Benchmark for fergusonite CeNbO4

Electronic dielectric constant: calculated: r2SCAN+U shifted to the HSE06 gap 4.29; HSE06 4.33; r2SCAN+U and HSE06 4.33 | experiment: 4.38 (polycrystal, oscillator fit to infrared reflectivity)
Volume: calculated: CHGNet 0.3.0 (machine-learned potential) 13.69 Å³/atom; r2SCAN+U 13.68 Å³/atom; PBEsol 12.91 Å³/atom; SevenNet-l3i5 (machine-learned potential) 13.61 Å³/atom; r2SCAN 13.62 Å³/atom | experiment: 13.52 Å³/atom (diffraction); 13.54 Å³/atom (100 K, diffraction)
Highest zone-center phonon (calculated without LO-TO splitting): calculated: r2SCAN+U 798 cm⁻¹ | experiment: 801.3 cm⁻¹ (polycrystal, Raman)
Static dielectric constant: calculated: r2SCAN+U and HSE06 27.7 | experiment: 19.15 (polycrystal, microwave measurement at 8.4 GHz)
Band gap: calculated: r2SCAN+U 1.30 eV; HSE06 2.84 eV; PBEsol+SOC 0.00 eV; PBEsol 0.00 eV; r2SCAN 0.58 eV | experiment: 3.25 eV (monoclinic fergusonite, powder, 300 K, diffuse reflectance)